Simulation summary

We ran vdW-DF3-opt1 on TiZrHfN<sub>3</sub> [P-6m2] and found that its calculated band gap is 0.00 eV.
When hexagonal Mg<sub>3</sub>BN<sub>3</sub> (at 12 GPa) is calculated with r2SCAN meta-GGA, the calculated band gap is 1.92 eV.
When Al<sub>2</sub>TeSe<sub>4</sub> [I4/m] (-3% uniaxial strain along [110]) is calculated with DD-RSH-CAM, the calculated band gap is 2.34 eV.
We ran HSE06 hybrid DFT on Pt<sub>2</sub>BaB<sub>2</sub>C [I4/mmm] and found that its calculated band gap is 0.00 eV.
When SnZnPb<sub>2</sub>Te<sub>4</sub> [R-3m] is calculated with SCAN, the calculated band gap is 0.00 eV.
When Pb<sub>3</sub>BaSe<sub>4</sub> [Cmmm] (on the lattice of SrPb3Se4) is calculated with r2SCAN meta-GGA, the calculated band gap is 1.04 eV.
We ran r2SCAN-L on Nb<sub>2</sub>WTaC<sub>4</sub> [Pmm2] and found that its calculated band gap is 0.00 eV.
In experiments on unstrained FeGe2 (I4/mcm), the band gap is 0 eV (metallic, no gap). We ran r2SCAN+rVV10 on CuAl2-type FeGe<sub>2</sub> (-2.4% uniaxial strain along [001]) and found that its calculated band gap is 0.00 eV.
When K4PdP2S8 [P-1] is calculated with B3LYP, the calculated band gap is 3.17 eV.
When ZnTi<sub>4</sub> [I4/mmm] is calculated with DFT-LDA, the calculated band gap is 0.00 eV.
We ran TASK on SnCs<sub>2</sub>Br<sub>3</sub>ClI<sub>2</sub> [Fmm2] and found that its calculated band gap is 1.79 eV.
When Cu<sub>4</sub>RhNb [F-43m] is calculated with M06-SX, the calculated band gap is 0.00 eV.